PBE+D3(BJ) predicts that a 2D slab of bismuth tellurochloride (P6₃mc) (layer count 1) (remark: doubtful) has a CBM depth below vacuum of 4.0 eV.

DFT-LDA gives a 2D slab of GST124 (R3m) (layer count 2) an energy of cleavage of 0.4 J/m^2.

DFT (PBEsol) gives the Pb₄SnSe₅ (010) surface (R3̄m) (8.6 Å thick film) a calculated minimum direct energy gap of 0.836 eV.

DFT (r2SCAN) gives Nb₂MoN₃ (Cmcm) an a-axis length of 8.825 angstrom, a cell length b of 5.113 angstrom and a unit-cell parameter c of 5.551 angstrom.

r2SCAN+D3(BJ) gives a 2D slab of 2H-tin disulfide (P3̄m1) (layer count 4) a calculated minimum direct energy gap of 2.024 eV. When bulk SnS2 (P-3m1) is measured, the smallest direct gap is 2.88 eV (optical measurement).

GFN1-xTB (tight binding) gives diamond cubic tin an atomic volume of 34 Å3/atom. In experiments on Sn (Fd-3m), the volume is 34.19 Å³/atom (diffraction).

HSE06@PBE gives a 2D slab of BiSbSeTe₂ (R3m) (layer count 2) (remark: doubtful) a valence band maximum below the vacuum level of 5.1 eV.

DFT (PBEsol) predicts that a Nb substitutional on Mo (NbMo) in ordered W₀.₅Mo₀.₅O₃ (P4cc) (substituted fraction x = 1/4) has a unit-cell parameter c of 7.977 angstrom and a doped-site bond distance d_avg, averaged over the 5 nearest neighbours of 1.919 angstrom.

DFT (PBEsol) predicts that a N substitutional on C (NC) (site 2 of 3) in 6H-silicon carbide (x_N = 16.7%) has an a-axis length of 3.082 angstrom, a unit-cell parameter c of 14.94 angstrom, a doped-site bond distance d_avg, averaged over the 4 nearest neighbours of 1.874 angstrom and a volumetric strain based on volume per atom of -1.478 %.

PW91 predicts that ordered Mg₀.₅Zn₀.₅Hf₂N₃I (I4/mmm) has an atomic volume of 15 Å3/atom.

DFT (PBE) predicts that ordered Mg₀.₂₅Cd₀.₅Zn₀.₂₅S (Amm2) has an atomic volume of 25 Å3/atom.

DFT (PBEsol) gives the (010) surface of Fe2SiP (Pmc21) (5.9 Å film) (remark: doubtful) an average nearest-neighbor distance ⟨d_NN⟩ of 2.151 angstrom, a slab thickness between the outermost nuclei of 4.950 angstrom and a closest atom–atom distance of 2.097 angstrom.

DFT-LDA predicts that S substituting for P (site 2 of 5) in a sheet of Ge5SiAsP5 (6.67% S) (remark: doubtful) has a WF of 4.5 eV.

DFT (PBEsol) gives zirconium disulfide (P2₁/c) an atomic volume of 20 Å3/atom.

PET-OMat-S (machine-learned potential) gives ordered CoTa₀.₅Nb₂.₅S₆ (P321) a G_H of 62.64 GPa, a Young's modulus (Voigt–Reuss–Hill average) of 149.1 GPa, a Γ-point frequency of the computational cell's topmost phonon branch of 401.7 1/cm and an energy of mixing ΔE_mix (reference states: CoTa₃S₆ and CoNb₃S₆, both in space group P6322) of -0.065 meV per atom.

MACE-MPA-0 (machine-learned potential) gives ordered Ta₁.₅Nb₀.₅VN₃ (P3) a G_H of 99.20 GPa, a Young's modulus (Voigt–Reuss–Hill average) of 267.5 GPa, a Γ-point frequency of the computational cell's topmost phonon branch of 601.8 1/cm and an energy of mixing ΔE_mix (reference states: TaVN₂ and TaNbN₂, both in space group P6̄) of 21.68 meV per atom.

DFT (PBE) predicts that ordered Si₁.₅Ge₀.₅C (Pm) has a mass density of 3.623 g/cm^3, an average nearest-neighbor distance ⟨d_NN⟩ of 2.020 angstrom, an a-axis length of 5.932 angstrom, a cell length b of 3.329 angstrom, a unit-cell parameter c of 8.398 angstrom and a lattice angle β of the conventional cell of 91.07 °.

DFT-LDA gives the HfZr₂N₃ (001) surface (I4/mmm) (13.7 Å thick film) a WF of 2.5 eV.

DFT (r2SCAN) predicts that a Ti substitutional on Nb (TiNb) in rhombohedral potassium niobate (substituted fraction x = 1/7) has a calculated largest spacing between adjacent energy levels near the Fermi level of 2.614 eV and a calculated highest occupied to lowest unoccupied eigenvalue gap of 0.000 eV.

DFT-LDA gives SnSi₅Ge₅C (Pm) (remark: doubtful: it includes the strain energy of another functional's geometry) a formation enthalpy of 0.2 eV atom⁻¹.

DFT (PBE) predicts that Sb substituting for Co in CoGa2O4 (I41/amd) (1 in 4) (remark: doubtful: the moment doesn't fit the electron count, so bands are partly filled on this k-mesh) has a net spin magnetisation per cell of 2.248 μ_B and a maximum spin magnetic moment on a single atom of 2.493 μ_B.

DFT (PBEsol) gives a Ga substitutional on Sn (GaSn) (8-fold site) in Ba₅Sn₃ (Fmmm) (substituted fraction x = 1/12) a ΔE_sub of 1.4 eV.

DFT (PBEsol) gives the RuCo₃Ni₂ (110) surface (Pmmm) (8.1 Å thick film) a DOS within ~0.2 eV of E_F of 1.471 states/eV per atom, a spin polarization near E_F of -25.25 % and a maximum spin magnetic moment on a single atom of 1.733 μ_B.

WC predicts that O substituting for N (site 3 of 3) in Zr6CN5 (Cmmm) (10% O) has a DOS within ~0.4 eV of E_F of 0.316 states/eV per atom.

PBE+D3(BJ) predicts that the rhombohedral indium oxide (0001) surface (7.3 Å thick film) has a CBM depth below vacuum of 5.0 eV. As measured, In2O3 (Ia-3) has an electron affinity of 4.5 eV.

DFT-LDA gives LiMg₂Sn (Cm) a formation enthalpy of -0.2 eV atom⁻¹.

PBE+D3(BJ) predicts that a 2D slab of HfSSe (P3m1) (layer count 3) has a CBM depth below vacuum of 5.1 eV.

DFT (PBEsol) predicts that a neutral Zn monovacancy (VZn) in zinc blende ZnS (F4̄3m) (S-rich limit, 32-atom supercell) (remark: doubtful: it includes the strain energy of another functional's geometry) has a defect formation energy of 2.2 eV.

DFT (PBE) gives lead sulfite (P2₁/m) a formation enthalpy of -1.3 eV atom⁻¹. Measurements on PbSO3 (phase not stated) find a formation enthalpy of -669.9 kJ/mol (298 K).

DFT (PBEsol) gives FeCo₄ (I4/mmm) a DOS within ~0.2 eV of E_F of 0.966 states/eV per atom, a spin polarization near E_F of -58.95 %, a G_H of 100.2 GPa, a Young's modulus (Voigt–Reuss–Hill average) of 261.5 GPa, an elastic stiffness coefficient c11 of 407.3 GPa and an elastic stiffness coefficient c12 of 75.24 GPa.

PBE+D3(BJ) predicts that a 2D slab of NiSePS₂ (C2) (layer count 2) has a WF of 5.1 eV.

DFT-LDA gives the lonsdaleite silicon (112̄0) surface (5.7 Å film with H-terminated surfaces) a CBM depth below vacuum of 3.3 eV.